DFT results

the MnCo2Al4(01-15) surface [#166] was studied in r2SCAN meta-GGA, where its work function equals 4.5 eV.

ZnFeVO4 [#74] was studied in r²SCAN+U, where its highest magnetic moment on any atom equals 3.97 μ_B, its μ_0M equals 0.47 T and its energetic preference for ferromagnetism over the lowest-lying alternative ordering equals -64 meV per magnetic atom.

Within r2SCAN meta-GGA, the (210) surface of D03 Fe3Ga [Fm-3m] is found to have a surface formation energy of 2.0 J/m2.

Within r2SCAN meta-GGA, Zn2AuInO4 [P-6m2] is found to have a G-modulus of 39 GPa and a modulus of elasticity in tension of 108 GPa.

YCuS2 [#59] was studied in the learned potential PET-MAD, at its own relaxed structure and not DFT's, where its equilibrium volume predicted by a machine-learned interatomic potential equals 19.25 Å³ per atom, its formation energy ΔE_f with structures relaxed and evaluated by a machine-learned interatomic potential equals -1.583 eV per atom and its MLIP energy above competing phases (MLIP-relaxed structures) equals 31 meV/atom. Experiment gives YCuS2 (Pnma) a volume of 21.06 Å³/atom (diffraction).

Within r2SCAN meta-GGA, Dy2Mn3Si5 [P4/mnc] is found to have a calculated density of 6.78 g/cm^3, a formation energy ΔE_cp relative to the most competing phases of -11 meV/atom and a density of states at the Fermi energy of 0.40 per eV per atom.

La2MnIrN4 [#11] was studied in r2SCAN meta-GGA, where its total magnetic moment per atom equals 0.0 Bohr magnetons per atom.

Hf2O3Se [P21/m] was studied in r²SCAN+rVV10, where its total magnetic moment per atom equals 0.0 Bohr magnetons per atom.

LiSc2O3 [#63] was studied in r2SCAN meta-GGA, where its enthalpy of formation equals -3.2 eV per atom.

Within r2SCAN meta-GGA, OsN2 [#148] is found to have an enthalpy of formation of 0.8 eV per atom.

Ti2MnIr [#6] was studied in r²SCAN+DMFT at 600 K with a fixed double counting, paramagnetic, where its E_g (DMFT, paramagnetic) equals 0.0 eV, its largest unscreened (instantaneous) local moment along one axis within DMFT equals 2.56 μ_B and its DMFT local moment m_loc on long timescales equals 1.72 μ_B.

LaW2As5 [P-1] was studied in r²SCAN+rVV10, where its enthalpy of formation equals -0.4 eV per atom.

TbSn3Bi5 [P3m1] (no spin) was studied in r²SCAN+rVV10, where its enthalpy of formation equals -0.2 eV per atom.

CuSiO3 [#26] was studied in r²SCAN+U, where its calculated density equals 4.05 g/cm^3 and its formation energy ΔE_cp relative to the most competing phases equals 43 meV/atom.

Within r2SCAN meta-GGA, MnRhIr [#123] is found to have a total magnetic moment per atom of 0.0 Bohr magnetons per atom.

Within r2SCAN meta-GGA, the Li6Ta4Mn5H30(110) surface [#82] (spin-restricted) is found to have a surface formation energy of 1.0 J/m2.

Na2HfSiO5 [#14] (spin-restricted) was studied in r2SCAN meta-GGA, where its enthalpy of formation equals -2.9 eV per atom.

the CrTa2O7(105) surface [#119] was studied in r2SCAN meta-GGA, where its surface formation energy equals 1.1 J/m2.

SrAuGaSe3 [#12] was studied in r2SCAN meta-GGA, where its enthalpy of formation equals -1.1 eV per atom.

BeP2N4 [#122] was studied in HSE06 hybrid DFT, where its computed band gap equals 5.1 eV.

Within r²SCAN+rVV10, MoMn3AlAs4 [#156] is found to have a calculated density of 5.79 g/cm^3, a formation energy ΔE_cp relative to the most competing phases of 151 meV/atom, an E_coh per atom of 3.90 eV per atom and a density of states at the Fermi energy of 0.34 per eV per atom.

Within r2SCAN meta-GGA, the (121) surface of ZrFe4Si2 [Pnnm] is found to have a work function of 4.3 eV.

(NO2)2Zr4(NO3)(PO4)2(OH)F10 [#1] was studied in r2SCAN meta-GGA, where its enthalpy of formation equals -2.4 eV per atom.

Within r²SCAN+rVV10, NaInSe2 [I41/amd] (remark: the crystal is unstable) is found to have a negative of the reaction energy for O2 uptake of 3.85 eV per molecule.

Within PET-MAD, harmonic, on a structure that the potential relaxed and DFT didn't, NiBBi [P-1] is found to have a frequency of the softest zone-centre optic mode with a machine-learning interatomic potential (negative when imaginary) of 6 cm-1, an ω_max(Γ) (MLIP, no LO-TO splitting) of 812 cm-1, a lowest cell-doubling zone-boundary phonon frequency (MLIP, imaginary modes shown as negative) of 3 cm-1, a frequency of the most unstable phonon mode with a machine-learned interatomic potential (negative, or 0 if all modes are stable) of 0 cm-1, a maximum phonon frequency (machine-learning potential) of 812 cm-1 and an average phonon frequency from a machine-learning interatomic potential of 273 cm-1.

YSn2 [#63] was studied in r2SCAN meta-GGA, where its bulk elastic modulus equals 63 GPa.

Within r²SCANh, Gd2S3-type Y2O3 [#62] is found to have a computed band gap of 4.1 eV. Measurements on Y2O3 (Ia-3) find a band gap of 5.6 eV (approximate).

MgCN2 [#166] was studied in GW (G0W0 from r²SCAN), where its computed band gap equals 6.8 eV.

V3Fe5Zn2 [#99] was studied in r2SCAN meta-GGA, where its highest magnetic moment on any atom equals 2.70 μ_B, its μ_0M equals 0.32 T and its absolute value of the spin polarization at E_F equals 3 %.

Within a learned potential, on a structure that the potential relaxed and DFT didn't, Li3WO5H [#2] is found to have a MLIP-relaxed volume (no DFT relaxation) of 8.93 Å³ per atom, an E_f (MLIP energy and geometry, not DFT-relaxed) of -2.161 eV per atom and a MLP-predicted formation energy with respect to competing phases for a structure relaxed by the MLP only, without DFT of 59 meV/atom.

ScRh3O6 [#7] (spin-restricted) was studied in r2SCAN meta-GGA, where its enthalpy of formation equals -1.6 eV per atom.

Within r²SCAN+rVV10, Pd2SeS [#66] is found to have a total magnetic moment per atom of 0.0 Bohr magnetons per atom.